DFT results

MoSeTe [P-6m2], Sb replacing Te, sublattice concentration 1/8 / optB88-vdW (remark: doubtful: the moment doesn't fit the electron count, so bands are partly filled on this k-mesh) / net spin moment of the cell 0.751 μB / largest spin moment on one atom 0.089 μB
AlScY<sub>2</sub>O<sub>6</sub> [P-6m2], neutral interstitial Li, supercell size: 30 atoms / PBEsol (remark: doubtful) / calculated widest gap near the Fermi level 2.960 eV
TiSnS4, (110) film, about 8 Å thick (on the ordered crystal's own axes) / HSE06 / calculated band gap 1.4 eV
AlZnSrSi<sub>2</sub> [P3m1] / PBE+D4 / calculated band gap 0.0 eV
Ge2Sn3 [C2/m], neutral Ge-on-Sn antisite (next to 3 Ge and 1 Sn), 30-atom cell / revPBE+D3(BJ) / density of states within about 0.4 eV of the Fermi level 0.085 states/eV per atom
titania [P4<sub>2</sub>/nmc] / MACE-MPA-0 (machine-learned potential) / volume 10 Å³ per atom; vs experiment: TiO2 (P42/mnm): volume 10.39 Å³/atom (diffraction)
ordered Ge<sub>0.5</sub>Si<sub>0.5</sub>O<sub>2</sub> (010) [P2<sub>1</sub>/c], film 10.9 angstroms in thickness / HSE06@PBE / calculated band gap 4.6 eV
InGaAl3As5 [R3m], Si substituting for Al (site 3 of 3), 1 in 12 / PBE / substitution energy 1.7 eV